cubic TiMnCoGe (space group F-43m, No. 216), (110) surface, thickness t = 6.1 Å | rev-vdW-DF2 | max. atomic spin moment ms 2.568 μB
tetragonal Mg3Hg2Se5 (space group I-4m2, No. 119), phosphorus on the selenium site (P_Se) (next to 4 Hg), on 1 of 25 sublattice sites | OFR2 (remark: doubtful: it includes the strain energy of another functional's geometry) | ΔE_sub 1.4 eV
trigonal Ga6P5Sb (space group P3m1, No. 156), neutral vacant antimony site (Va_Sb), supercell size: 48 atoms | r2SCAN+rVV10 (remark: doubtful: the moment doesn't fit the electron count, so bands are partly filled on this k-mesh) | total magnetization of the cell 1.222 μB | max. atomic spin moment ms 0.128 μB
rhombohedral InSbGeTe4 (space group R3m, No. 160), neutral antimony on the tellurium site (Sb_Te) (next to 3 Ge and 3 Sb), supercell size: 28 atoms, reference: pure elements | DFT (LDA) (remark: doubtful: it includes the strain energy of another functional's geometry) | energy of formation 0.7 eV
orthorhombic CdVO3 (space group Pnma, No. 62) | DFT-PBEsol | magnetization M 0.2 μ_B/atom [expt.: net moment 0.2 μB/atom (roughly, at 2 K, by SQUID magnetometry, on a polycrystal)]
monoclinic ZrSn2S4Se2 (space group C2/m, No. 12) | PET-MAD-S 1.6+D3(BJ) (machine-learned potential) | mean atomic volume 24 Å³/atom
M-YTaO4 (space group C2/c), Bi substituting for Y, 1 in 8 | DFT-PBEsol | calculated widest band gap in the vicinity of the Fermi level 3.663 eV | calculated energy gap between occupied and unoccupied states 3.663 eV [expt.: undoped YTaO4 (C2/c): band gap 5.0 eV (transmittance)]
orthorhombic SrPdNiGa5 (space group Imm2, No. 44), (010) surface, thickness t = 10.7 Å | PET-OMat-S (machine-learned potential) | surface formation energy 0.8 J/m2
orthorhombic CaNiAl (space group Pbcm, No. 57) | DFT-r2SCAN | E_f -0.4 eV atom⁻¹
tetragonal MnReIr8 (space group P4/m, No. 83) | PBEsol+DMFT | max. long-lived d moment (PM state) 2.895 μB | largest instantaneous d-shell magnetic moment 3.257 μB
triclinic scandium(III) telluride (Sc2Te3) (space group P-1, No. 2), neutral vacant tellurium site (Va_Te) (5-fold site), supercell size: 30 atoms | DFT-r2SCAN | average outward breathing displacement of the defect's nearest neighbours 0.153 angstrom | maximum atomic displacement in the host lattice 0.188 angstrom
trigonal Hf2ZrSe2Te4 (space group P3m1, No. 156) | rev-vdW-DF2 | DOS within ~0.4 eV of EF 0.225 states/eV per atom
orthorhombic Y2Al (space group Pnma, No. 62), (010) surface, thickness t = 10.1 Å | DFT-r2SCAN | calculated VBM–CBM gap 0.0 eV
tetragonal MnGe4Se5 (space group I4, No. 79), (110) surface, thickness t = 12.3 Å | DFT-HSE06 | magnetization M 0.5 μ_B/atom
D0c Pt3Al, tungsten on the platinum site (W_Pt) (site 1 of 2), on 1 of 24 sublattice sites | DFT-PBEsol | ΔE_sub 1.2 eV
monoclinic Ag2FeGeSe4 (space group Pm, No. 6), aluminum on the germanium site (Al_Ge), on 1 of 4 sublattice sites | r2SCAN+rVV10 (remark: doubtful) | total magnetization of the cell 0.059 μB | max. atomic spin moment ms 3.487 μB
orthorhombic V3GeO8 (space group Immm, No. 71) | DFT-r2SCAN (remark: doubtful: the cell and its end members may not have kept one structure) | ΔE_mix vs. P42/mnm GeO2 and P42/mnm VO2 13.36 meV atom⁻¹
tetragonal Sc5CN4 (space group I4/m, No. 87), (001) surface, thickness t = 9.0 Å | optB88-vdW (remark: doubtful: it includes the strain energy of another functional's geometry) | surface formation energy 1.5 J/m2
monoclinic RbAgGaF6 (space group C2, No. 5) | SevenNet-0 (machine-learned potential) (remark: doubtful) | mean atomic volume 19 Å³/atom
tetragonal PtNiCu2 (space group P4mm, No. 99) | MACE-MPA-0 (machine-learned potential) | K0 172 GPa
CoCu2Al, (11-20)-oriented slab, ~8 Å thick | DFT-HSE06 | magnetization M 0.5 μ_B/atom
orthorhombic Sc6Ru5Ag (space group Immm, No. 71), (001) surface, thickness t = 20.2 Å | DFT-r2SCAN | DOS within ~0.2 eV of EF 0.571 states/eV per atom
tetragonal Hf2Pt2AlSb (space group I-42d, No. 122) | r2SCAN+D3(BJ) | E_f -1.1 eV atom⁻¹
rhombohedral Cd2Hg2STe3 (space group R3m, No. 160), selenium on the sulfur site (Se_S), on 1 of 4 sublattice sites | DFT-PBEsol | calculated energy gap between occupied and unoccupied states 0.000 eV